DFT results

Q: What does DFT (LDA) give for a (101) slab of Ba1 Mn2 Sb2 in I4/mmm, no. 139 (slab thickness = 4.2 Å) (remark: not the ground state)?
A: The net moment is 1.34 μB/atom.

Task: estimate the DFT-PBE result for Ho1 S1 in Fm-3m, no. 225.
Answer: net moment 1.71 μB/atom

Task: estimate the WC result for the (100) surface of PVO4 in I-4 (5.2 Å film).
Answer: net moment 0.33 μB/atom

Task: estimate the HSEsol result for a slab model of the (001) surface of Li1 O2 Ti1 (≈8 Å thick, Ti → Ni substitution at the outermost Ti sites).
Answer: net moment 0.25 μB/atom

Q: What does DFT-PBEsol give for 2H-BaCoO3 in P63/mmc?
A: The net moment is 0.20 μB/atom.

Task: estimate the AM05 result for Co2 Ru1 in P-3m1, no. 164.
Answer: net moment 0.97 μB/atom

Task: estimate the DFT-HSE06 result for an ultrathin sheet of Cl1 Fe1 I3 Mg1.
Answer: net moment 0.67 μB/atom

Task: estimate the LAK result for Al1 Bi2 Fe1 O6 in R3, no. 146.
Answer: net moment 0.50 μB/atom

Task: estimate the DFT-PBEsol result for VCo3N in P4/mmm (remark: doubtful).
Answer: net moment 0.57 μB/atom

Task: estimate the vdW-DF-cx result for an ultrathin sheet of Ga2 Ni1 S4 in P-3m1, no. 164 (1 monolayer) (remark: not the ground state; doubtful: the cell isn't fully relaxed).
Answer: net moment 0.20 μB/atom

Q: What does DFT-PBEsol give for a (10-10) slab of Co1 Rh1 in P6<sub>3</sub>/mmc, no. 194 (slab thickness = 6.8 Å)?
A: The net moment is 1.18 μB/atom.

Q: What does DFT-PBE give for a slab model of the (001) surface of Mn1 S1 (≈12 Å thick, Mn → Cd substitution at the outermost Mn sites)?
A: The net moment is 1.26 μB/atom.

Task: estimate the AM05 result for Al1 Bi2 Mn1 O6 in R3, no. 146.
Answer: net moment 0.40 μB/atom

Experiment gives NiPt (disordered, Fm-3m) a saturation moment per atom of 0.25 μB (disordered, vibrating sample magnetometer).
Task: estimate the DFT-r2SCAN result for CuAu-type NiPt.
Answer: net moment 0.62 μB/atom

Experimentally, CoFe (Pm-3m) has a saturation moment per atom of 2.42 μB (ordered alloy).
Task: estimate the WC result for B2 CoFe.
Answer: net moment 2.27 μB/atom

Task: estimate the vdW-DF-cx result for a slab model of the (0001) surface of Ru (≈8 Å thick, Ru → Fe substitution at the outermost Ru sites).
Answer: net moment 1.12 μB/atom

Task: estimate the DFT-PBEsol result for the (110) surface of Fe3C2 in I4/mmm (8.0 Å film).
Answer: net moment 0.71 μB/atom

Q: What does vdW-DF give for a (0001) slab of Mn1 Zn3 in P6<sub>3</sub>/mmc, no. 194 (slab thickness = 4.3 Å)?
A: The net moment is 0.80 μB/atom.

Task: estimate the WC result for a (100) slab of Mn1 O4 V1 in Pmn2<sub>1</sub>, no. 31 (slab thickness = 4.3 Å).
Answer: net moment 0.67 μB/atom

Task: estimate the DFT-PBE result for a (111) slab of Ni in Fm-3m, no. 225 (slab thickness = 12.2 Å).
Answer: net moment 0.66 μB/atom

Q: What does DFT-PBEsol give for the (110) surface of Fe5Co2 in C2/m (11.5 Å film)?
A: The net moment is 2.36 μB/atom.

Experiment gives FeB (Pnma) a saturation moment per atom of 0.55 μB (beta-FeB type, 4 K, magnetometry).
Task: estimate the BLYP result for beta-FeB.
Answer: net moment 0.61 μB/atom

Task: estimate the DFT (LDA) result for Al1 O3 Pr1 in R-3c, no. 167.
Answer: net moment 0.40 μB/atom

Q: What does rev-vdW-DF2 give for an ultrathin sheet of Ni2 P1 S6 Sb1 in P31m, no. 157 (1 monolayer)?
A: The net moment is 0.20 μB/atom.

When Co0.5Ni0.5 (alloy, Fm-3m) is measured, the saturation moment per atom is 1.14 μB.
Q: What does DFT (LDA) give for L10 CoNi?
A: The net moment is 1.13 μB/atom.

Q: What does HSEsol give for an ultrathin sheet of Br3 Cr1?
A: The net moment is 0.75 μB/atom.

Q: What does DFT-PBEsol give for a (001) film of Co (about 9 Å thick)?
A: The net moment is 1.70 μB/atom.

Q: What does DFT-PBEsol give for Mn1 Os1 Ti2 in Fm-3m, no. 225?
A: The net moment is 0.15 μB/atom.

Task: estimate the DFT-PBEsol result for the (111) surface of K2MoCl6 in Fm-3m (22.5 Å film).
Answer: net moment 0.22 μB/atom

Q: What does DFT-PBEsol give for Co3 Fe3 Ni3 Pd2 Pt1 in Pm, no. 6?
A: The net moment is 1.32 μB/atom.

Experiment gives Fe (Im-3m) a saturation moment per atom of 2.22 μB (bulk).
Q: What does DFT (LDA) give for bcc Fe?
A: The net moment is 2.23 μB/atom.

Task: estimate the DFT (LDA) result for an ultrathin sheet of Mn2 Sb1 Te5 V1 in P3m1, no. 156 (2L).
Answer: net moment 1.27 μB/atom